Simulation summary

When a 2D sheet of ordered GeS$_{0.5}$Se$_{0.5}$ is calculated with PBE, the mean electron effective mass is 0.28 m_e.

When Fe$_{3}$Ni$_{4}$ [C2/m] is calculated with WC, the net magnetic moment is 1.5 μB/atom.

We ran r2SCAN on rosiaite (lead metaantimonate) ((10$\bar{1}$0) plane strained biaxially by +1.6%) and found that its mean electron effective mass is 0.40 m_e.

We ran LAK on Mg$_{4}$ZrSnO$_{8}$ [P2/m] (remark: doubtful) and found that its hole mass (harmonic mean over directions) is 2.265 m_e.

When zinc-blende AlAs [F-43m] (-3% biaxial strain in the (001) plane) is calculated with PBE, the energy relative to the unstrained cell is 15.15 meV/atom and the mean in-plane stress, positive in tension is -3.527 GPa.

We ran PBEsol on K$_{2}$AgVS$_{4}$ [Fddd] (constrained to the K$_{2}$AgVSe$_{4}$ lattice) and found that its mean distance to the nearest neighbour is 2.509 Å and its mean distance from the S site to its 2 nearest neighbours is 2.343 Å.

When CdZn5O6 [P3m1] is calculated with LDA (remark: doubtful: it includes the strain energy of another functional's geometry), the formation energy is -1.7 eV/atom.

We ran GFN1-xTB (tight binding) on ordered TiW$_{0.5}$Mo$_{0.5}$S$_{4}$ [P3m1] (+3.6% [1$\bar{1}$00]/[11$\bar{2}$0] shear strain) and found that its density of states within about 0.4 eV of the Fermi level is 0.388 states/eV per atom, its energy relative to the unstrained cell is 3.620 meV/atom and its shear stress is 1.877 GPa.

We ran LDA on BAl$_{2}$N$_{3}$ [P3m1] and found that its volume is 9 Å³/atom.

We ran GFN1-xTB (tight binding) on a 2D sheet of platinum diselenide (PtSe$_{2}$) (ε$_{biax}$ = -0.75% in plane) and found that its lowest optical phonon at the zone centre (negative if imaginary) is 145.0 cm⁻¹.

We ran PBE on KRbY2Cd2As4 [Cm] and found that its hole mass (harmonic mean over directions) is 0.398 m_e.

When WC-type chromium monocarbide ((0001) plane strained biaxially by -1%) is calculated with MACE-MPA-0 (machine-learned potential), the energy relative to the unstrained cell is 3.319 meV/atom and the mean in-plane stress, positive in tension is -6.866 GPa.

We ran MACE-MPA-0 (machine-learned potential) on ordered ZnSn$_{0.5}$Si$_{0.5}$N$_{2}$ [Pc] and found that its volume is 12 Å³/atom.

When YScAlInN$_{4}$ [Cm] (+1.2% strain applied along the [001] axis) is calculated with PBE, the mean electron effective mass is 0.43 m_e.

When Cu2GaAlO4 [P-3m1] (+2% uniaxial strain along [0001], other dimensions held) is calculated with revPBE+D3(BJ) (remark: doubtful), the hole mass (harmonic mean over directions) is 1.855 m_e.

We ran GFN1-xTB (tight binding) on In2GaN3 [Pm] (+1.2% uniaxial strain along [010]) and found that its energy relative to the unstrained cell is 0.557 meV/atom and its uniaxial stress, positive in tension is 1.153 GPa.

When BaSnO2Se [P4/mmm] is calculated with PBE, the lowest optical phonon at the zone centre (negative if imaginary) is -120.8 cm⁻¹.

We ran AM05 on CrMoN2 [R-3m] (remark: not the ground state) and found that its net magnetic moment is 0.7 μB/atom.

When MoSTe [R3m] (+2% strain applied along the [1$\bar{1}$00] axis) is calculated with HSE06@PBE, the calculated smallest direct gap is 1.771 eV.

We ran LDA on BaSrHfSnO6 [Pmmm] (+0.8% uniaxial strain along [010]) (remark: doubtful) and found that its hole mass (harmonic mean over directions) is 1.134 m_e.

When beta-Pb3P2O8 [R-3m] (+3% biaxial strain in the (11-20) plane, other dimensions held) is calculated with HSE06@PBE, the calculated band gap is 4.4 eV.

When NbMo$_{2}$ [Fmmm] is calculated with PET-MAD-S 1.6 (machine-learned potential), the shear modulus (Hill average) is 76.98 GPa, the Young's modulus (Hill average) is 199.1 GPa, the Poisson's ratio (Hill average) is 0.293, the longitudinal speed of sound in a polycrystal is 5.238 km/s, the transverse speed of sound in a polycrystal is 2.834 km/s and the elastic Debye temperature is 370.2 K.

When unstrained GdVO4 (I41/amd) is measured, the volume is 13.86 Å³/atom (293 K, diffraction). When zircon-type gadolinium vanadate ((110) plane strained biaxially by +2%) is calculated with PET-OMat-S (machine-learned potential), the volume is 14 Å³/atom.

Experiment gives Ni2CuSn (Fm-3m) a volume of 13.05 Å³/atom (diffraction). When Ni$_{2}$CuSn [Amm2] is calculated with PBEsol, the volume is 13 Å³/atom.